| compound | space group | observed | theory | volume per atom [Å³/atom] |
|---|---|---|---|---|
| ZrLi₂TeO₆ | R3 | volume = 10.69 Å³/atom (diffraction) | r²SCAN | 10.7 |
| rutile OsO₂ | - | volume = 10.75 Å³/atom (diffraction) | r²SCAN | 10.6 |
| NiS₂F₂ | P1̄ | - | r2SCAN+rVV10 | 14.7 |
| InSbSe₃ | Cmc2₁ | - | r2SCAN+rVV10 | 26.7 |
| UP₄S₁₂ | I4₁/a | - | r2SCAN+rVV10 | 24.2 |
| beta-B2O3 | Cmc21 | B2O3 (P3121): volume = 9.05 Å³/atom (diffraction) | r²SCAN | 7.5 |
| fluorite-type YbH₂ | - | volume = 12.08 Å³/atom (diffraction) | r²SCAN | 11.8 |
| Nb₂CaO₆ | P3̄1m | Nb2CaO6 (Pbcn): volume = 12.41 Å³/atom (diffraction) | r²SCAN | 13.3 |
| YCoTeO6 | P-31c | - | r2SCAN+U | 11.8 |
| Pb3ZrTi2O9 | Cm | - | r²SCAN | 13.5 |
| SnS₂ | R3̄m | - | r2SCAN+rVV10 | 23.1 |
| AgYO₂ | R3̄m | - | r²SCAN | 16.5 |
| GaMg₂PN₄ | Pmn2₁ | - | r²SCAN | 11.0 |
| CrB-type NbB | Cmcm | volume = 11.39 Å³/atom (diffraction) | r²SCAN | 11.4 |
| Ti₄Sr₄O₁₁ | Amm2 | - | r2SCAN+U | 12.7 |
| SnPF₇ | P1 | - | r2SCAN+rVV10 | 12.3 |
| Mn₂ZnF₆ | P4₂/mnm | - | r2SCAN+U | 12.6 |
| AlLi₃H₆ | R3̄ | volume = 8.94 Å³/atom (diffraction) | r²SCAN | 8.7 |
| gamma-MnS | P6₃mc | MnS (F-43m): volume = 21.95 Å³/atom (diffraction) | r²SCAN | 21.4 |
| Sc₂YN₃ | P3̄m1 | - | r²SCAN | 12.4 |
| Al₁₂CaSi₄O₂₇ | P3̄ | - | r²SCAN | 8.9 |
| Co₂Ca₃O₆ | C2/c | - | r2SCAN+U | 11.2 |
| RbAuS₂O₈ | P1̄ | volume = 14.54 Å³/atom (diffraction) | r²SCAN | 14.8 |
| NaHgCl3 | Pnma | - | r2SCAN+rVV10 | 25.9 |